Computed values

Compound; Space group; Case; Functional; Remark; Volume [Å³ per atom]; measured
Ce2CuRuSi2; P-4m2; -; MACE-MPA-0 (machine-learned potential); -; 19.4; -
HfWO4; I4_1md; -; PBEsol; -; 11.8; -
Eu3ScPt4; P4/mmm; -; HSE06; -; 22.1; -
La2YScO6; P2_1/c; biaxially strained by -0.8% in the (001) plane; r2SCAN; -; 14.2; -
FeV2S6; C2/m; -1% uniaxial strain along [010]; r2SCAN+D3(BJ); -; 16.8; -
Au2GeTe3; Imm2; -; PBEsol; -; 29.8; -
Zn4HgSeTe4; I4mm; -; PET-OMAD-S (machine-learned potential); -; 24.5; -
Rh2O3(II)-type ferric oxide; Pbcn; +1% strain applied along the [100] axis; r2SCAN; -; 10.0; unstrained Fe2O3 (R-3c): volume 10.06 Å³/atom (diffraction)
Sc4Te3Se; Fm-3m; -; PET-MAD-S 1.6 (machine-learned potential); doubtful; 24.3; -
ordered Sn0.6Ge0.4; Cm; -; revTPSS; -; 23.4; -
UReB3; P6_3/mmc; -; MACE-MPA-0 (machine-learned potential); -; 11.5; volume 11.40 Å³/atom (diffraction)
Be2Cd3SSe4; I-4m2; biaxially strained by +1.5% in the (001) plane; PBEsol; -; 22.8; -
Ti2TaV3C4; P-3m1; at 4 GPa; r2SCAN; -; 11.4; -
UFe3B2; P6/mmm; biaxially strained by +4.5% in the (0001) plane; HSE06; -; 10.9; unstrained UFe3B2 (P6/mmm): volume 11.04 Å³/atom (diffraction)
YGe2; P6/mmm; -; SevenNet-0 (machine-learned potential); -; 22.2; -
MgAg2SiTe4; I-42m; -1% strain applied along the [110] axis; N12; -; 30.5; -
YTaBi2O8; Cmm2; -; PBEsol; -; 14.1; -
carbon monoxide (CO); Pnma; -; HSE06+D3; -; 22.0; -
magnesium boron nitride (Mg3BN3); P4/mmm; -; SOGGA11; -; 10.7; Mg3BN3 (P63/mmc): volume 12.46 Å³/atom (diffraction)
double perovskite Sr2MgReO6; -; -; PET-OMat-S (machine-learned potential); -; 12.7; Sr2MgReO6 (I4/mmm): volume 12.30 Å³/atom (diffraction)
CdAl4As2P2S; Pm; biaxially strained by -1.5% in the (001) plane; r2SCAN; -; 21.7; -
MoW2Al6; C222; at 6 GPa; TM; -; 14.6; -
VSn2PtS8; P2/m; -2.4% strain applied along the [100] axis; rev-vdW-DF2; -; 20.4; -
CaCo2Sn2; I4/mmm; -; r2SCAN+rVV10; -; 19.5; -
Sn2Mg2SeTe3; R-3m; -; PBEsol; -; 27.2; -
TiSn2O6; P-31m; -; r2SCAN; -; 11.3; -
MnNi10; C2/m; +1.2% strain applied along the [010] axis; PBEsol; -; 10.6; -
Pd8CuAuIn6; I4/mmm; -0.5% uniaxial strain along [100]; r2SCAN; -; 16.8; -
Al3B3N4As2; P3m1; -; r2SCAN+rVV10; -; 11.3; -
W4Ni3; P6/mmm; -; BEEF-vdW; -; 13.8; -
CaTaNO2; I4/mcm; -; PBEsol; -; 12.1; -
Ca3Se2S; Pm; -; PET-OMAD-S (machine-learned potential); -; 28.1; -